DFT results

HSE03 gives a sheet of SnZrS2Se2 a calculated smallest direct gap of 0.702 eV. WC gives BiNaSeTe [#160] (remark: doubtful) a directional harmonic mean hole mass ⟨1/mh*⟩⁻¹ of 0.687 m_0. LDA (VWN) gives Cd2SeS [P4/mmm] (remark: doubtful) a N(E) within ~0.4 eV of EF of 0.154 states/eV per atom. LDA predicts that Nb3O8W [#65] (under 6 GPa pressure) has a calculated band-gap energy of 0.00 eV. PBEsol gives ordered Al1.5Ga0.5O3 [#146] ((0001) biaxial strain, ε = +2%) a cell volume per atom of 9.1 Å3/atom. r2SCAN gives sodium metaantimonate [#221] a calculated smallest direct gap of 1.575 eV. Experimentally, NaSbO3 (ilmenite, R-3) has a band gap of 3.6 eV. r2SCAN gives O6Si2Ti [#21] a formation enthalpy of -3.06 eV atom⁻¹. HSE03 predicts that ordered Zr0.5Ti0.5O2 [#12] ((010) biaxial strain, ε = +1.5%) has a calculated smallest direct gap of 4.881 eV. Measurements on unstrained Zr0.5Ti0.5O2 (alloy, Pbcn) find a band gap of 3.65 eV (diffuse reflectance at room temperature). LDA gives ordered Cd0.5Zn0.5S [#156] (remark: without LO-TO splitting) a highest optical phonon frequency at Γ of 336 1/cm. revTPSS predicts that HfCo6Ge4Si2 [P-6m2] has a N(E) within ~0.4 eV of EF of 0.608 states/eV per atom. PBE gives CoIrMo6 [#200] a cell volume per atom of 15.1 Å3/atom. optB88-vdW predicts that Al2B4N5P [#38] has a N(E) within ~0.4 eV of EF of 0.120 states/eV per atom.